r2SCAN+D3(BJ) predicts that an As substitutional on S (site 1 of 4) in Bi5SbS4Te5 in #156 (substitution level 1/12) has a computed maximum gap around the Fermi energy of 0.721 eV and a computed electronic gap between occupied and empty levels of 0.000 eV.
r2SCAN+D3(BJ)-ATM predicts that a (001)-oriented Sc2InN surface in #63 (6.7 Å thick) has a surface energy σ of 1.25 J/m2.
optB88-vdW predicts that silver tetraiodomercurate (Ag2HgI4) in #111 has a computed maximum gap around the Fermi energy of 1.098 eV and a computed electronic gap between occupied and empty levels of 1.098 eV. Measurements on Ag2HgI4 (I-4) find a band gap of 2.45 eV (nanostructure, diffuse reflectance).
EAM (force field) gives Ag8Cu in C2/m (remark: without LO-TO splitting) a highest Γ-point phonon frequency of 181 cm⁻¹.